{"formula": "Al3 As2 Sb1", "sg": "Imm2", "xc": "N12", "bulk modulus [GPa]": 67}
{"formula": "ordered Hf1.5Ti0.5RuPtSb2", "sg": "C2", "xc": "PBEsol", "bulk modulus [GPa]": 156}
{"formula": "Mn3PdPt2Ni6", "sg": "C2/m", "xc": "SevenNet-0 (machine-learned potential)", "bulk modulus [GPa]": 132}
{"formula": "Al1 Cu1 Ga1 Hf1", "sg": "Pmmm", "xc": "PBEsol", "bulk modulus [GPa]": 128}
{"formula": "As1 O6 Ra2 Y1", "sg": "Fm-3m", "xc": "PET-MAD-S 1.6 (machine-learned potential)", "bulk modulus [GPa]": 125}
{"formula": "Co1 Cu1", "sg": "Amm2", "xc": "EAM (force field)", "bulk modulus [GPa]": 141}
{"formula": "Pb3SiO6", "sg": "R-3", "xc": "PBEsol", "bulk modulus [GPa]": 133}
{"formula": "Al4 Hf1 Ti2", "sg": "I4/mmm", "xc": "PBEsol", "bulk modulus [GPa]": 119}
{"formula": "ordered Mg0.5Cd0.25Zn0.25Te", "sg": "Amm2", "xc": "PET-OMAD-S (machine-learned potential)", "bulk modulus [GPa]": 39}
{"formula": "In1 N1 Y3", "sg": "Pm-3m", "xc": "PET-OMAD-S (machine-learned potential)", "bulk modulus [GPa]": 87}
{"formula": "In4 Sr3", "sg": "Immm", "xc": "PET-OMAD-S (machine-learned potential)", "bulk modulus [GPa]": 28}
{"formula": "Bi2 Pb1 S4", "sg": "R-3m", "xc": "rVV10", "bulk modulus [GPa]": 41, "observed": "Bi2 Pb1 S4 (galenobismutite, Pnma): bulk modulus = 43.9 GPa (single crystal, single-crystal X-ray diffraction)"}
{"formula": "C3 Ge2 Si5", "sg": "I-4m2", "xc": "HISS", "bulk modulus [GPa]": 156}
{"formula": "AlAsO4 (aluminum arsenate)", "sg": "F-43m", "xc": "PBEsol", "bulk modulus [GPa]": 108, "observed": "AlAsO4 (low-quartz type, P3121): bulk modulus = 36 GPa (single crystal, single-crystal X-ray diffraction in diamond-anvil cell)"}
{"formula": "Au2 Pd3 Sr1", "sg": "P6/mmm", "xc": "PBEsol", "bulk modulus [GPa]": 123}
{"formula": "Ag2 Mg1 Sr1 Zn2", "sg": "P-3m1", "xc": "PBEsol", "bulk modulus [GPa]": 54}